Compound, Space group, System, Method, Remark, Result, observed
ZnAu2GeS4, I-4, -, r2SCAN meta-GGA, -, net spin moment 0.00 μB/atom, -
Pt3P4, P1, -, r²SCAN+rVV10, -, ρ_calc 10.70 g/cc; energy relative to competing phases 69 meV/atom; cohesive energy 5.29 eV per atom; electronic DOS g(EF) 0.12 per eV per atom, -
NiGeWO6, P21/c, -, r²SCAN+U, the magnetic order is undecided, max. atomic moment 1.69 Bohr magnetons; saturation magnetization 0.00 T; E(lowest non-FM order) − E(FM) 0.0 meV per magnetic atom, -
La12CoNiSb10Te2, Pmm2, "double counting: fixed, bands: r2scan, kelvin: 600", "r²SCAN+DMFT at 600 K with a fixed double counting, paramagnetic", -, "band gap of the paramagnetic state from DMFT 0.0 eV; DMFT long-time local moment along one axis in the paramagnetic state, maximum over sites 1.17 Bohr magnetons; maximum instantaneous local moment along a single axis (DMFT) 1.60 Bohr magnetons", -
YAu4P2F, C2/m, -, r²SCAN+rVV10, -, ρ_calc 10.06 g/cc; cohesive energy 4.37 eV per atom; electronic DOS g(EF) 0.042 per eV per atom, -
TiFeCoSi, F-43m, -, r2SCAN meta-GGA, -, net spin moment 0.00 μB/atom, saturation moment per atom 0.3108 μB (magnetometry)
Hf5NbC6, C2/m, -, linear response in r²SCAN, -, electron-phonon coupling constant λ (r2SCAN) 0.34, -
MgIn2GeN4, I-42m, -, the RPA on the bulk modulus (on r²SCAN's orbitals), -, RPA bulk modulus 148 GPa, -
BaZn3, R-3m, no spin, r2SCAN meta-GGA, -, enthalpy of formation -0.23 eV per atom, -
Sr4CaSi2, P21/m, -, r2SCAN meta-GGA, -, average volume per atom 35.1 Å3/atom, -
LiBe4In4Al5Si6N20, Pc, "gap: HSE06, wavelength: 589, thickness: 500", r²SCAN with independent particles and HSE06's gap, -, spread in the absorption edge across light polarizations 0.06 eV; α at λ = 589 nm 0.00 per μm; theoretical maximum solar cell efficiency for a film 500 nm thick 0.0 %; high-frequency dielectric constant ε∞ in the independent-particle approximation 4.41; Abbe number 38.1, -
In3MoO6, P1, -, r²SCAN+U, -, net spin moment 0.00 μB/atom, -
Cs2RuO4, Pnma, -, HSE06 hybrid DFT, -, calculated E_gap 2.70 eV, -
Ca4Mg3FeSi8O24, P1, -, "PBEsol+DMFT at 600 K, paramagnetic", -, "maximum instantaneous local moment along a single axis (DMFT) 3.88 Bohr magnetons; DMFT long-time local moment along one axis in the paramagnetic state, maximum over sites 3.86 Bohr magnetons; Eg (DMFT, paramagnetic) 3.1 eV", -
K4FeTe3, P21/m, -, r2SCAN meta-GGA, -, ρ_calc 3.02 g/cc; energy relative to competing phases 25 meV/atom; cohesive energy 2.83 eV per atom, -
Sc3FeCo2, P4/mmm, -, r2SCAN meta-GGA, -, max. atomic moment 2.80 Bohr magnetons; saturation magnetization 0.31 T; absolute spin polarisation at the Fermi level 18 %; E(lowest non-FM order) − E(FM) 5.3 meV per magnetic atom, -
V3NiSb5, P21, -, r²SCAN+rVV10, -, net spin moment 0.00 μB/atom, -
BaSm2CuO5, P4/mbm, -, HSE06 hybrid DFT, 4f levels left out, calculated smallest direct gap 3.82 eV, -
ZrP2O5F4, P21/m, -, r²SCAN+rVV10, -, bulk modulus B 22 GPa, -
NaMg4, P-3, -, r2SCAN meta-GGA, -, average volume per atom 25.2 Å3/atom, -
MgTaN2, Pnma, no spin, r2SCAN meta-GGA, -, ρ_calc 9.38 g/cc; cohesive energy 6.15 eV per atom, -
D019 WCo3, P63/mmc, (10-11) surface, r2SCAN meta-GGA, -, surface energy 3.15 J m-2, -
Ca4TiAs4, P-43n, -, r2SCAN meta-GGA, -, rigidity modulus 28 GPa; tensile modulus 70 GPa, -
ZnAl2TiS6, P2/m, no spin, r²SCAN+rVV10, -, enthalpy of formation -1.29 eV per atom, -
VFeAu, P4/nmm, -, DFT (PBEsol), -, ρ_calc 12.41 g/cc; energy relative to competing phases 91 meV/atom; electronic DOS g(EF) 0.87 per eV per atom, -
SiO2, I-43m, (411) surface, r2SCAN meta-GGA, -, surface energy 1.35 J m-2, "SiO2 (amorphous): mean surface energy 0.26 J/m² (296 K, total surface energy, anhydrous, heat of solution)"
CoSn2O6, P-3m1, -, r²SCAN+U+rVV10, the magnetic order is undecided, max. atomic moment 1.69 Bohr magnetons; saturation magnetization 0.11 T; E(lowest non-FM order) − E(FM) 0.0 meV per magnetic atom, -
Rb3Na2SiP3 (001) surface, P21/c, -, r2SCAN meta-GGA, -, surface energy 0.14 J m-2, -
NbNiAs2, P63/mmc, no spin, r²SCAN+rVV10, -, enthalpy of formation -0.57 eV per atom, -
Be3Al2C3, R-3m, -, r²SCAN+rVV10, -, enthalpy of formation -0.21 eV per atom, -
Mo2Si, I4/mcm, -, r2SCAN meta-GGA, -, bulk modulus B 260 GPa, -
La2ZnO2, I4/mmm, -, r2SCAN meta-GGA, -, rigidity modulus 22 GPa; tensile modulus 58 GPa, -